Simulation summary

(0 1 0) Pb<sub>6</sub>Se<sub>5</sub>Te surface (space group #12), slab thickness = 19.6 Å by GAM => calculated band gap E<sub>g</sub> 0.41 eV
HfSe<sub>3</sub>TeV (space group #8) by HSE06+D3(BJ) => calculated band gap E<sub>g</sub> 0.00 eV
(1 0 0) AgGa<sub>2</sub>Rh<sub>2</sub> surface (space group #127), slab thickness = 14.2 Å by HSE06 => calculated band gap E<sub>g</sub> 0.00 eV
LuAgTe2 (space group P-3m1) by HSE12s => calculated band gap E<sub>g</sub> 1.37 eV
TaWS3Te (space group Cm), sheet, 1 layer by LDA => calculated band gap E<sub>g</sub> 0.00 eV
CsCuF3 (space group P4/mbm), (101) surface, 8.4 Å film by HSE06 => calculated band gap E<sub>g</sub> 3.67 eV
KTlCdSiS4 (space group No. 23) by evGW0@r2SCAN => calculated band gap E<sub>g</sub> 4.38 eV
(1 0 0) La<sub>5</sub>SSe<sub>4</sub> surface (space group #139), slab thickness = 4.2 Å by PBEsol => calculated band gap E<sub>g</sub> 0.00 eV
(11-20) CdS<sub>3</sub>Zn<sub>2</sub> surface (space group #160), slab thickness = 3.9 Å by HSE06 => calculated band gap E<sub>g</sub> 3.72 eV
HC2N3 (space group Cmc21), (110) surface, 7.7 Å film by HSE06 => calculated band gap E<sub>g</sub> 4.47 eV
O<sub>3</sub>SnSr (space group #167) by PBEsol+D3(BJ) => calculated band gap E<sub>g</sub> 1.88 eV; vs observed: O3SnSr (orthorhombic perovskite, Pnma): band gap 4.27 eV (indirect)
Cu<sub>4</sub>GeSi<sub>7</sub>Sr<sub>4</sub> (space group #8) by HSE06 => calculated band gap E<sub>g</sub> 0.00 eV
NbPd<sub>2</sub>, (010) surface slab, slab thickness of about 10 Å by HSE12 => calculated band gap E<sub>g</sub> 0.00 eV
(0 1 0) Se<sub>3</sub>V<sub>2</sub> surface (space group #2), slab thickness = 13.2 Å by HSEsol (remark: not the ground state) => calculated band gap E<sub>g</sub> 0.40 eV
(1 0 0) CoPTe surface (space group #31), slab thickness = 7.2 Å by PBEsol+DMFT => calculated band gap E<sub>g</sub> 0.00 eV
In<sub>2</sub>S<sub>3</sub> (space group #44) by r2SCAN+rVV10 => calculated band gap E<sub>g</sub> 1.25 eV; vs observed: In2S3 (I41/amd): band gap 2.12 eV (powder, optical characterisation)